Compound, Symmetry, Case, Functional, Remark, Result, experimental value
Co2Rh, C2/m, -, r2SCAN meta-GGA, -, largest atomic moment 2.15 μB; magnetisation 1.57 T; size of the spin polarisation at Fermi level 61 %; lead of parallel spins over the best other order 70 meV per magnetic atom, -
Sn2Rh3B, "P6/mmm, No. 191", -, GGA-PBEsol, -, density 9.69 g/cm³; energy above competing phases 31 meV/atom; states at Fermi level 0.35 per eV per atom, -
NaSn6Ge24TcTe32, "Cm, No. 8", -, r2SCAN+rVV10, -, formation energy -0.1 eV/atom, -
MgK2SiS4, "C2, No. 5", -, HSE06 hybrid DFT, -, calculated band gap 4.4 eV, -
TiAl2S4, "P-3m1, No. 164", -, r2SCAN+rVV10, the magnetic order is undecided, net magnetic moment 0.0 μB/atom, -
(011)-oriented ZnBeRb2P2 surface, "Pmma, No. 51", -, r2SCAN meta-GGA, perhaps lowered by a distortion, surface energy 0.4 J/m2, -
In2Mo2C, "P63/mmc, No. 194", -, r2SCAN meta-GGA, -, volume 17 Å³/atom, -
B-Ta2O5, -, -, HSE06 hybrid DFT, -, calculated least direct gap 4.94 eV; calculated band gap with spin-orbit coupling 4.70 eV, "Ta2O5 (Amm2): band gap = 4.0 eV (powder, diffuse reflectance); Ta2O5 (phase not stated): band gap = 4.0 eV (approximate)"
Al2SiCN2, "Cmc21, No. 36", -, "the study of doping limits (r2SCAN, against HSE06's band edges)", -, p-type doping limit above the valence-band top 0.69 eV; n-type doping limit below the conduction-band bottom 0.80 eV; higher doping limit 0.80 eV, -
BaAl2O4, P63/mcm, -, r2SCAN meta-GGA, -, volume 14 Å³/atom, BaAl2O4 (P6322): volume = 14.82 Å³/atom (diffraction)
InHg2LiS4, "I-4, No. 82", -, r2SCAN+rVV10, -, bulk modulus 51 GPa, -
rutile SnO2, "P42/mnm, No. 136", -, r2SCAN meta-GGA, -, volume 12 Å³/atom, volume = 11.92 Å³/atom (diffraction)
Ga3RbTe4, "P2/m, No. 10", -, HSE06 hybrid DFT, -, calculated least direct gap 1.27 eV, -
CeSc3In4(BO3)8, R-3, -, HSE06 hybrid DFT, the magnetic order is undecided, largest atomic moment 0.94 μB; magnetisation 0.03 T; lead of parallel spins over the best other order 0.0 meV per magnetic atom, -
Sr2FeTiO6, P4/mmm, -, r2SCAN+U, -, largest atomic moment 3.48 μB; magnetisation 0.40 T; size of the spin polarisation at Fermi level 100 %; lead of parallel spins over the best other order 25 meV per magnetic atom, -
Ta2MnCu3Cs6Se4S8, "Fddd, No. 70", -, r2SCAN meta-GGA, -, calculated band gap 0.8 eV, -
YBi2Mn3O11, Pn-3, (111) surface, r2SCAN meta-GGA, -, work function 6.3 eV, -
Sc2AgZn, P4/mmm, (100) surface, r2SCAN meta-GGA, -, surface energy 1.6 J/m2, -
Ca2BaLi4Si2N6, "C2/m, No. 12", -, "r2SCAN+U ΔSCF, scaled to measurement", -, estimated energy of Ce³⁺'s lowest 4f-5d absorption 2.24 eV, -
VNbO4, "Cmmm, No. 65", -, r2SCAN meta-GGA, -, net magnetic moment 0.0 μB/atom, -
AgLi5As2, "I-42d, No. 122", -, r2SCAN+rVV10, -, density 4.15 g/cm³; cohesive energy 2.82 eV/atom, -
Ge3W2MoO12, C2/m, -, r2SCAN+rVV10, -, formation energy -2.0 eV/atom, -
Bi13Tm3O24, "P1, No. 1", -, r2SCAN meta-GGA, -, shear modulus 32 GPa; Young's modulus 79 GPa, -
IrNi7As7TeSe8, "P1, No. 1", -, OFR2, -, formation energy -0.3 eV/atom, -
Ga2Zn6O9, "P-31m, No. 162", -, r2SCAN meta-GGA, -, net magnetic moment 0.0 μB/atom, -
MgHfGe3O9, R-3, -, r2SCANh, -, formation energy -2.4 eV/atom, -
Bi3SbS6, "Cm, No. 8", -, r2SCAN+D4, -, density 5.83 g/cm³; energy above competing phases 50 meV/atom, -
HfO2, "Pbca, No. 61", -, r2SCAN meta-GGA, -, mean surface energy of the equilibrium shape 1.49 J/m²; flatness of the equilibrium shape 1.02; elongation of the equilibrium shape 1.14; sphericity of the equilibrium shape 0.92; formation energy of a 5 nm particle -3.657 eV per atom, -
Sm(HSeO3)(SeO3)·2H2O, "P212121, No. 19", -, r2SCAN+rVV10, -, volume 12 Å³/atom, "volume = 12.03 Å³/atom (293 K, diffraction)"
Si-wadeite (K2Si4O9), -, -, r2SCAN+rVV10, -, formation energy -2.9 eV/atom, K2Si4O9 (β): formation enthalpy = -2.9921 eV/atom (298 K)
CuIr3Sc4Ba, "P4/nmm, No. 129", -, r2SCAN meta-GGA, -, density 8.41 g/cm³; energy above competing phases 42 meV/atom; cohesive energy 5.61 eV/atom; states at Fermi level 0.54 per eV per atom, -
(1-10)-oriented Fe5Na4Ge7O24 surface, "P1, No. 1", on: anion, r2SCAN+U, -, adsorption energy of H on an anion -2.38 eV, -